Compound, Space group, Case, Theory, Remark, Result, lab value
indium, "I4/mmm, no. 139", -, BLYP, doubtful, density of states N(E) averaged over approximately EF ± 0.2 eV 0.554 states/eV per atom; mean carrier speed at the Fermi energy 11.73 10⁵ m/s; isotropically averaged Drude plasma energy 8.473 eV; ρ0λ averaged over transport directions 8.950 10⁻¹⁶ Ω m², plasma energy 10.9 eV (unrestricted Drude plus two-Lorentz fit)
VNbC2, "R-3m, no. 166", -, HSE06 hybrid DFT, -, density of states N(E) averaged over approximately EF ± 0.2 eV 0.322 states/eV per atom; mean carrier speed at the Fermi energy 6.122 10⁵ m/s, -
CaYIr4, "F-43m, no. 216", +3% biaxial strain in the (001) plane, r2SCAN meta-GGA, -, "density of states N(E) averaged over approximately EF ± 0.2 eV 0.868 states/eV per atom; strain energy Es 24.00 meV per atom; average in-plane normal stress (+ tensile, − compressive) 6.997 GPa", -
Zn3Si, "P63/mmc, no. 194", -, DFT-LDA, -, density of states N(E) averaged over approximately EF ± 0.2 eV 0.358 states/eV per atom, -
WCo2Ni, P4/mmm, -, PBEsol+SOC, "doubtful: the average over energy may be far from the value at the Fermi level itself, and can even change the other way", density of states N(E) averaged over approximately EF ± 0.2 eV 0.542 states/eV per atom, -
hcp Ag, P63/mmc, +4.5% shear strain between [0001] and [11-20], SCC-DFTB (tight binding), -, density of states N(E) averaged over approximately EF ± 0.2 eV 0.345 states/eV per atom; mean carrier speed at the Fermi energy 11.30 10⁵ m/s; strain energy Es 1.197 meV per atom; shearing stress 0.592 GPa, -
Mo5Ru3, "Cmmm, no. 65", on the lattice of Ta5Ru3, HSE06 hybrid DFT, -, density of states N(E) averaged over approximately EF ± 0.2 eV 0.725 states/eV per atom, -
AlB2-type chromium diboride, "P6/mmm, no. 191", +2.25% shear strain between [1-100] and [11-20], DFT-LDA, -, density of states N(E) averaged over approximately EF ± 0.2 eV 0.830 states/eV per atom; mean carrier speed at the Fermi energy 2.940 10⁵ m/s; maximum local spin moment 0.000 μ_B; strain energy Es 2.347 meV per atom; shearing stress 4.591 GPa; spin polarisation near the Fermi level 48.74 %, "unstrained CrB2 (hexagonal C32 (AlB2-type), P6/mmm): ordered moment 0.5 μB (single crystal, for Cr, neutron scattering)"